| Crystal | Space group | Case | experiment | Functional | Cell volume per atom [A^3/atom] |
|---|---|---|---|---|---|
| Hf3ZrN2 | Amm2, no. 38 | uniaxial [001] strain of -1.2% | - | PET-MAD-S 1.6 (machine-learned potential) | 15.4 |
| InP (indium phosphide) | - | -0.5% biaxial strain parallel to (001) | unstrained InP (F-43m): volume 25.03 Å³/atom (diffraction) | Vashishta (force field) | 25.2 |
| La2ZnZrO6 | R-3, no. 148 | - | - | DFT-PBEsol | 13.1 |
| Mg2SSe | P-4m2 | - | - | DFT-PBEsol | 24.8 |
| TaVCSi | R3m | - | - | PET-OMat-S (machine-learned potential) | 12.9 |
| HgZn5Se6 | Pm, no. 6 | - | - | DFT-r2SCAN | 23.8 |
| Cd (cadmium) | Fm-3m, no. 225 | - | Cd (P63/mmc): volume 21.59 Å³/atom (diffraction) | DFT-r2SCAN | 21.5 |
| KNaBeF4 | P6_3, no. 173 | - | - | DFT-r2SCAN | 15.0 |
| B1 rubidium chloride | - | at 1.5 GPa | RbCl (Fm-3m) at ambient pressure: volume 35.60 Å³/atom (diffraction) | DFT-r2SCAN | 33.6 |
| ZnCd3Se4 | P-43m, no. 215 | - | - | DFT-PBE | 28.1 |
| Na4CTe6O | P-62m, no. 189 | - | - | PBE+D3 | 29.0 |
| GeSiO4 | Cmmm, no. 65 | -0.8% biaxial strain parallel to (001) | - | DFT-PBE | 8.8 |
| MoAl | Cmmm, no. 65 | - | - | DFT-PBE | 15.3 |
| TaW2MoSi8 | P2/m | - | - | PET-MAD-S 1.6 (machine-learned potential) | 13.5 |
| HfGe2SiO8 | Cmmm, no. 65 | uniaxial [010] strain of +1.2% | - | MACE-MPA-0+D3(BJ) (machine-learned potential) | 9.9 |
| Cd4MnSe5 | R3m, no. 160 | at 4 GPa | - | MACE-MPA-0 (machine-learned potential) | 27.1 |